First-principles data

Q: What does DFT-PBE give for the point defect Ta_Nb⁰ (site 1 of 2) in Ti4TaNb2Al9 (Pmmm) (32-atom supercell, referenced to the pure elements) (remark: doubtful: it includes the strain energy of another functional's geometry)?
A: The E_f is 0.2 eV.

Q: What does DFT-PBEsol give for Ga substituting for Si (site 4 of 5) in GeSi5N8 (Pm) (20% Ga) (remark: doubtful)?
A: The total magnetization of the cell is 0.218 Bohr magnetons and the max. atomic spin moment m_s is 0.075 Bohr magnetons.

Q: What does DFT-HSE06 give for a (11-20) slab of ordered Ga0.5Al0.5Sb (R3m) (film 4.4 angstroms in thickness)?
A: The E_vac − E_CBM is 3.6 eV.

Q: What does SevenNet-0+D3(BJ) (machine-learned potential) give for YTaO4 (P21/c)?
A: The ΔE_f is -3.3 eV/atom.
As measured, YTaO4 (M' monoclinic, P2/c) has a formation enthalpy of -2067 kJ/mol (powder, 298 K, oxide melt solution calorimetry with literature oxide enthalpies).

Task: estimate the PBE+D3 result for a neutral F vacancy in H4PF (P63mc) (36-atom cell, from the pure elements) (remark: doubtful: it includes the strain energy of another functional's geometry).
Answer: E_f 5.4 eV

Task: estimate the DFT (LDA) result for a (001) slab of rock-salt CsI (film 15.6 angstroms in thickness).
Answer: valence band maximum below the vacuum level 5.6 eV
In the lab, CsI (Pm-3m) shows an ionisation energy of 6.45 eV (photoelectric threshold).

Q: What does r2SCAN+rVV10 give for NbWSe4 (P-6m2)?
A: The D(E) averaged from about 0.4 eV below to about 0.4 eV above E_F is 0.374 states/eV per atom.

Task: estimate the vdW-DF-C09 result for the point defect V_Ti⁰ in TiAlO3 (R3c) (40-atom supercell, referenced to the pure elements) (remark: doubtful: it includes the strain energy of another functional's geometry).
Answer: E_f 1.0 eV

Q: What does DFT-PBEsol give for a (010) slab of fergusonite YNbO4 (C2/c) (film 10.9 angstroms in thickness)?
A: The E_vac − E_CBM is 3.7 eV.

Q: What does DFT-PBE give for a (100) slab of YFe2B2 (I4/mmm) (film 3.6 angstroms in thickness)?
A: The net spin moment is 0.7 Bohr magnetons per atom.

Task: estimate the PBE+D3(BJ) result for a nanosheet of ordered Mg0.5Cd0.5Cl2 (C2/m) (thickness 1 layer).
Answer: E_vac − E_CBM 3.7 eV

Q: What does SevenNet-l3i5 (machine-learned potential) give for the point defect Au_Zn in ordered Cd0.75Zn0.25Te (P-43m) (1 of 4 replaced)?
A: The ΔE_sub is 1.0 eV.

Task: estimate the SevenNet-l3i5 (machine-learned potential) result for a (10-10) slab of Hf2ZrCN2 (P-3m1) (film 5.6 angstroms in thickness).
Answer: surface formation energy 2.6 J m-2

Task: estimate the DFT-PBE result for a (001) film of NiGe (about 9 Å thick).
Answer: computed band gap E_g 0.0 eV

Task: estimate the DFT-PBEsol result for a (100) slab of Sr2FeO3Cl (P4/nmm) (film 7.7 angstroms in thickness) (remark: not the ground state).
Answer: D(E) averaged from about 0.2 eV below to about 0.2 eV above E_F 0.199 states/eV per atom and DOS spin polarization near E_F -70.26 %

Q: What does PET-MAD-S 1.6 (machine-learned potential) give for a nanosheet of α-AgF2 (thickness 1 layer) (remark: doubtful: it includes the strain energy of another functional's geometry)?
A: The ΔE_f is -1.2 eV/atom.

Q: What does HSE06@PBE give for a nanosheet of BiSbTe3 (C2/m) (N = 2 layers)?
A: The E_vac − E_CBM is 4.2 eV.

Q: What does DFT-PBEsol give for a (001) slab of RuCoSi2 (P21) (film 9.1 angstroms in thickness)?
A: The surface formation energy is 2.1 J m-2.

Task: estimate the PET-MAD-S 1.6 (machine-learned potential) result for AgCd (P-6m2).
Answer: volume 19 Å³ per atom
Experiment gives AgCd (Pm-3m) a volume of 18.46 Å³/atom (diffraction).

Task: estimate the HSE06@PBE result for the point defect In_Mo in a sheet of ordered W0.5Mo0.5S2 (biaxial strain ε_∥ = +1%, In doping level 16.7%) (remark: doubtful).
Answer: computed widest band gap in the vicinity of the Fermi level 0.875 eV and total magnetization of the cell 2.999 Bohr magnetons

Task: estimate the HSE06@PBE result for a (010) slab of ordered In0.25Ga0.5Al0.25P (Cm) (film 3.9 angstroms in thickness).
Answer: computed band gap E_g 2.8 eV

Q: What does DFT-PBEsol give for ordered Al1.5In0.5CO (P3m1)?
A: The volume is 12 Å³ per atom.

Task: estimate the DFT-r2SCAN result for WC (Fm-3m).
Answer: D(E) averaged from about 0.4 eV below to about 0.4 eV above E_F 0.492 states/eV per atom

Task: estimate the MACE-MPA-0 (machine-learned potential) result for a (11-20) slab of Al2NP (P3m1) (film 15.7 angstroms in thickness).
Answer: surface formation energy 0.4 J m-2